{"compound": "Ag1 Mn6 N2 Zn1", "space_group": "#123", "method": "SevenNet-0 (machine-learned potential)", "lowest optical phonon at the zone centre (negative if imaginary) [cm⁻¹]": 76.75}
{"compound": "Cd1 Se2 Sn1 Te2 Zn2", "space_group": "#35", "method": "SevenNet-0+D3(BJ) (machine-learned potential)", "remark": "doubtful: it relaxed to a cell whose proportions differ from the given one's by over 8%; without LO-TO splitting", "top optical phonon [cm-1]": 187}
{"compound": "Co2RuSi", "space_group": "Fm-3m", "system": "on the lattice of Co2FeSi", "method": "DFT (PBE)", "density of states within about 0.2 eV of the Fermi level [states/eV per atom]": 1.360, "mean Fermi velocity [10⁵ m/s]": 2.066, "spin polarisation near the Fermi level [%]": -55.93, "largest spin moment on one atom [μB]": 1.215}
{"compound": "C1 N1 Zr3", "space_group": "#161", "method": "DFT (PBE)", "volume [Å³/atom]": 15.0}
{"compound": "zinc-blende GaBi", "space_group": "#216", "method": "DFT (PBE)", "volume [Å³/atom]": 33.6}
{"compound": "Ca1 Ge2 Mn2", "space_group": "#139", "method": "DFT (LDA)", "energy of formation [eV/atom]": -0.33}
{"compound": "Pd3 Ru4", "space_group": "#146", "system": "10 GPa", "method": "DFT (LDA)", "density of states within about 0.2 eV of the Fermi level [states/eV per atom]": 1.223}
{"compound": "Co1 Mn1 Sc1", "space_group": "#38", "system": "(100) biaxial strain, ε = -1%", "method": "DFT (PBE)", "remark": "doubtful", "longest distance from Mn to its first shell of neighbours [Å]": 2.518, "strain normal to the (100) plane [%]": 0.634}
{"compound": "In1 Pb1 Pt5", "space_group": "#123", "method": "DFT (PBE)", "volume [Å³/atom]": 18.6}
{"compound": "In1 O3 Sc1", "space_group": "#161", "method": "hybrid DFT (HSE06)", "calculated smallest direct gap [eV]": 4.188}
{"compound": "O4 Ti1 Zr1", "space_group": "#125", "method": "HSE03", "calculated band gap [eV]": 4.32, "experimental value": "O4 Ti1 Zr1 (alloy, Pbcn): band gap = 3.65 eV (diffuse reflectance at room temperature)"}
{"compound": "B3 In1 P4", "space_group": "#215", "method": "GFN1-xTB (tight binding)", "volume [Å³/atom]": 15.6}
{"compound": "Al2SiO5", "space_group": "Cmcm", "method": "PET-OMat-S+D3(BJ) (machine-learned potential)", "volume [Å³/atom]": 9.3, "experimental value": "Al2SiO5 (P-1): volume = 9.14 Å³/atom (diffraction)"}
{"compound": "hexagonal ZnS", "method": "GW (G0W0@PBEsol)", "calculated smallest direct gap [eV]": 3.400, "experimental value": "band gap = 3.91 eV (2H, 2 K, gap at Gamma)"}
{"compound": "Al12 Mo2 Nb1 Ta1", "space_group": "#47", "system": "(001) biaxial strain, ε = +1.5%", "method": "DFT (PBEsol)", "density of states within about 0.4 eV of the Fermi level [states/eV per atom]": 0.413, "energy relative to the unstrained cell [meV/atom]": 6.495, "mean in-plane stress, positive in tension [GPa]": 4.450}
{"compound": "PbCdSSe", "space_group": "P-6m2", "system": "at 1.5 GPa", "method": "PBEsol+D3(BJ)", "volume [Å³/atom]": 29.3}
{"compound": "As1 Nb1 O5", "space_group": "#129", "system": "[110] axis strained uniaxially by -1%", "method": "DFT (PBE)", "remark": "doubtful", "hole mass (harmonic mean over directions) [m_e]": 2.101}
{"compound": "As4 Ge1 Si1 Sn1", "space_group": "#3", "system": "(001) biaxial strain, ε = -1.5%", "method": "hybrid DFT (HSE06)", "calculated smallest direct gap [eV]": 0.269}
{"compound": "Ge1 Mo1 Si5 Ta2", "space_group": "#8", "method": "DFT (r2SCAN)", "density of states within about 0.2 eV of the Fermi level [states/eV per atom]": 0.221}
{"compound": "Si", "space_group": "#12", "system": "[100] axis strained uniaxially by +1.2%", "method": "Tersoff (force field)", "lowest optical phonon at the zone centre (negative if imaginary) [cm⁻¹]": 96.97}
{"compound": "Cd1 I3 K1", "space_group": "#221", "system": "8 GPa", "method": "DFT (r2SCAN)", "calculated band gap [eV]": 0.23}
{"compound": "ε-Co3N", "method": "RPBE", "density of states within about 0.2 eV of the Fermi level [states/eV per atom]": 1.219, "spin polarisation near the Fermi level [%]": -55.33, "largest spin moment on one atom [μB]": 1.022}
{"compound": "Nb1 O4 Zr1", "space_group": "#115", "method": "DFT (r2SCAN)", "density of states within about 0.2 eV of the Fermi level [states/eV per atom]": 0.648}
{"compound": "Sb2 Se2 Sn1 Te2", "system": "two-dimensional structure, uniaxial strain of +1.6% parallel to the shortest primitive vector", "method": "rSCAN", "remark": "doubtful", "ionization energy [eV]": 4.73}